DFT results

According to BKS (force field), the SiO₂ (010) surface [Pna2₁] (10.6 Å slab) (remark: doubtful) has a surface energy γ of 2.79 J/m2. As measured, SiO2 (phase not stated) has a mean surface energy of 0.3 J/m².
According to DFT (PBE), the rutile VO₂ (100) surface [P4₂/mnm] (4.6 Å slab) has a mean nearest-neighbour distance of 1.800 angstrom, a film thickness (nucleus to nucleus) of 4.185 angstrom and a minimum atomic pair distance r_min of 1.796 angstrom.
At the DFT (PBEsol) level, ScGaP2O8 [P-4] shows a compression modulus of 17 GPa.
According to DFT (PBEsol), the (010) surface of WNbO4 [Cmmm] (7.0 Å film) has a surface energy γ of 1.14 J/m2.
According to DFT (PBE), the Cd₃Se₂S (100) surface [Imm2] (4.3 Å slab) has an electron affinity of 3.90 eV.
According to DFT (PBE), Pd substituting for Pt in TaFePtNi [P4mm] (12.5% Pd) has a unit cell dimension a of 2.773 angstrom, a cell parameter along the c axis of 7.357 angstrom, an average bond length at the dopant site (12 nearest neighbors) of 2.776 angstrom and a volume change per atom of -0.035 %.
According to WC, gamma-CuI [F4̄3m] has a mean atomic volume of 26.3 Å³/atom. In experiments on CuI (F-43m), the volume is 29.08 Å³/atom (diffraction).
According to PET-OMAD-S (machine-learned potential), La₃SeS₂ [Immm] has a transverse sound velocity v_t of the polycrystalline aggregate of 1.853 km s⁻¹ and a θ_D from the mean sound velocity of 210.7 K.
At the PBEsol+D3 level, an ultrathin sheet of MgSn₃O₄ [Amm2] (1-layer slab) (remark: doubtful) shows an E_vac − E_VBM of 5.14 eV.
According to DFT (PBEsol), NaLaZn₄P₄ [P2/m] has an avg. distance from Zn to its 4 NNs of 2.437 angstrom.
According to DFT (PBEsol), the HfTiSi₂ (010) surface [P2₁/m] (9.3 Å slab) has an electron work function of 3.57 eV.
At the hybrid DFT (HSE06) level, the (010) surface of SnSiO4 [Cmmm] (12.9 Å film) shows a computed bandgap of 3.07 eV.
At the DFT (PBEsol) level, the TiNbRu₄Al₂ (112̄0) surface [R3̄m] (6.4 Å slab) shows a mean nearest-neighbour distance of 2.554 angstrom, a film thickness (nucleus to nucleus) of 4.497 angstrom and a minimum atomic pair distance r_min of 2.510 angstrom.
At the DFT (PBE) level, SnSi₇ [P4̄3m] shows a unit cell dimension a of 5.613 angstrom.
According to PBE+D3(BJ), an ultrathin sheet of Sb₂S₃ [R3̄m] (3-layer) has an electron affinity of 5.13 eV.
At the r2SCAN+rVV10 level, the Y₂Ni₂Ge (100) surface [Immm] (6.1 Å slab) shows a N(E) within ~0.2 eV of E_F of 0.748 states/eV per atom.
At the rVV10 level, an ultrathin sheet of 3R-MoTe₂ (2-layer) shows a mean nearest-neighbour distance of 2.764 angstrom, a vertical height h between the lowest and highest atoms of 10.78 angstrom and a mean interlayer distance of 7.130 angstrom.
According to DFT (PBEsol), the NbAs₂ (100) surface [C2/m] (4.1 Å slab) has a surface energy γ of 1.27 J/m2.
According to DFT (PBE), Sc incorporated on the Hf sublattice in C14 HfAl₂ (substituted fraction x = 1/12) has an energy of substitution of -0.02 eV.
At the PET-MAD-S 1.6 (machine-learned potential) level, AuAlGa [F4̄3m] (remark: without LO-TO splitting) shows a highest optical phonon frequency at Γ of 215 cm-1.
According to DFT (PBE), a sheet of Sb4S3Te3 has a unit cell dimension a of 4.108 angstrom, a lattice constant b of 7.220 angstrom and a vertical height h between the lowest and highest atoms of 7.444 angstrom.
At the DFT (PBEsol) level, Ag substituting for In in PtInGa [F-43m] (1 in 8) shows a N(E) within ~0.4 eV of E_F of 0.398 states/eV per atom.
At the DFT (PBE) level, F substituting for O in HfGeO4 [I41/a] (1 in 16) (remark: doubtful: it includes the strain energy of another functional's geometry) shows an energy of substitution of 0.92 eV.
At the DFT (LDA) level, WMo [Imma] shows a N(E) within ~0.2 eV of E_F of 0.537 states/eV per atom and a mean magnitude of the group velocity on the Fermi surface of 7.124 10⁵ m/s.
At the DFT (PBEsol) level, Ga₃AlAs₄ [Pm] shows an avg. distance from Ga to its 4 NNs of 2.453 angstrom.
At the DFT (LDA) level, an ultrathin sheet of SnSSe [P3m1] (1-layer slab) shows a cleavage energy of 0.19 J/m2.
At the PET-OMat-S (machine-learned potential) level, the (0001) surface of LiZn3 [P63/mmc] (8.7 Å film) shows a surface energy γ of 0.70 J/m2.
At the DFT (LDA) level, the Nb₂Mo₃ (100) surface [C2/m] (13.0 Å slab) shows an electron work function of 4.31 eV.
At the DFT (PBE) level, the RhGe (100) surface [Pnma] (11.3 Å slab) shows a computed bandgap of 0.00 eV. Measurements on bulk RhGe (B31 (MnP type), Pnma) find a band gap of 0 eV (a metal, no gap).
At the PET-MAD-S 1.6+D3(BJ) (machine-learned potential) level, Cd₃ZnTe₃S [R3m] shows a transverse sound velocity v_t of the polycrystalline aggregate of 1.611 km s⁻¹ and a θ_D from the mean sound velocity of 173.3 K.
According to DFT (r2SCAN), ScInSiGeO₇ [P1] has an enthalpy of formation of -2.63 eV per atom.
According to MACE-MPA-0+D3(BJ) (machine-learned potential), Ti₂SiGeN₄O₂ [P1] has a Hill-averaged shear modulus G_H of 32.58 GPa, a Hill Young's modulus E_H of 81.10 GPa, a maximum zone-centre vibrational frequency of the computational cell of 799.8 cm-1, a mixing energy relative to TiGeN₂O and TiSiN₂O in the Cc structure of 11.29 meV/atom, an isotropic Poisson ratio (VRH) of 0.245 and a polycrystalline longitudinal sound velocity of 5.475 km s⁻¹.